SrPdO3 (P63/mmc) by hybrid DFT (HSE06) → mean atomic volume 13.5 Å³/atom
Zr4HfMoN6 (C2/m) by hybrid DFT (HSE06) → mean atomic volume 13.3 Å³/atom
3C-SiC (F-43m), +1% biaxial strain in the (111) plane by MEAM (force field) → mean atomic volume 10.5 Å³/atom; vs experiment: unstrained SiC (F-43m): volume = 10.35 Å³/atom (diffraction)
CuRhF6 (P-3) by DFT-PBEsol (remark: doubtful) → mean atomic volume 11.7 Å³/atom